DFT results

At the DFT (r2SCAN) level, orthorhombic magnesium cobalt boride MgCo₂B₂ (space group Fddd) shows a minimum Co–B interatomic distance of 1.91 Å and a minimum Mg–B interatomic distance of 2.61 Å.

According to DFT (r2SCAN), defect stannite zinc gallium selenide has a modulus of rigidity (G) of 27.6 GPa, a modulus of elasticity of 69.1 GPa, a Poisson coefficient of 0.25, a volumetric mass density of 5.14 g/cc, a hydrostatic bulk modulus of 46.0 GPa and a universal anisotropy factor A_U of 1.0. Experimentally, it has a bulk modulus of 47 GPa (defect stannite, powder, 300 K, high-pressure X-ray diffraction). Experimentally, ZnGa2Se4 (defect chalcopyrite, I-4) has a density of 5.21 g/cm³ (structure uncertain).